Highest zone-center phonon (calculated without LO-TO splitting): theory against experiment

K2NaAlF6 (Fm-3m): lab: 590 cm⁻¹ (infrared band) | calculated: DFT (PBEsol) 574.2 cm⁻¹; DFT (PBE) 550.4 cm⁻¹; r2SCAN meta-GGA 590.3 cm⁻¹
akimotoite (MgSiO3) (R-3): lab: 802 cm⁻¹ (powder, 293 K, Raman spectroscopy) | calculated: DFT-LDA 793.4 cm⁻¹; DFT (PBE) 758.6 cm⁻¹; DFT (PBEsol) 776 cm⁻¹
scheelite LiYF4: lab: 447 cm⁻¹ (Raman) | calculated: r2SCAN meta-GGA 473 cm⁻¹; DFT-LDA 500 cm⁻¹; DFT (PBE) 429 cm⁻¹
PrPO4 (P21/c): lab: 1094 cm⁻¹ (powder, 295 K, infrared absorption) | calculated: r2SCAN meta-GGA 1095 cm⁻¹
P (Cmce): lab: 467 cm⁻¹ (orthorhombic A17 black phosphorus, Raman) | calculated: PBE+D3(BJ) 461.6 cm⁻¹; optB86b-vdW 455.9 cm⁻¹; DFT-LDA 456.1 cm⁻¹
perovskite SmScO3: lab: 665 cm⁻¹ (295 K, polarized Raman) | calculated: r2SCAN meta-GGA 668 cm⁻¹; PBE0 674 cm⁻¹
scheelite-type LuVO4 (I41/a): lab: 830 cm⁻¹ (Raman) | calculated: DFT (PBEsol) 827 cm⁻¹; r2SCAN meta-GGA 843 cm⁻¹; HSE06 hybrid DFT 874.1 cm⁻¹
NaCl-type NaH: lab: 500.3 cm⁻¹ (powder, zone-centre TO phonon) | calculated: r2SCAN meta-GGA 540 cm⁻¹; DFT (PBE) 494.6 cm⁻¹; DFT-LDA 558.7 cm⁻¹